DFT results

SnPtSSe3 (P3m1), +1.5% [0001]/[11-20] shear strain; rev-vdW-DF2; D(E) averaged from about 0.2 eV below to about 0.2 eV above EF 0.099 states/eV per atom; strain energy 0.214 meV per atom; shear stress σs 0.204 GPa
tantalum tungsten boride TaWB (P4/mbm); MACE-MPA-0 (machine-learned potential) (remark: without LO-TO splitting); highest-frequency Γ mode without LO–TO splitting 516 cm^-1
AsNiO3 (Pnma); PET-OMat-S (machine-learned potential) (remark: not the ground state; without LO-TO splitting); highest-frequency Γ mode without LO–TO splitting 676 cm^-1
intermetallic InBi (Fm-3m); DFT-PBEsol; V/N 29.8 Å^3/atom [observed: InBi (P4/nmm): volume 29.88 Å³/atom (diffraction)]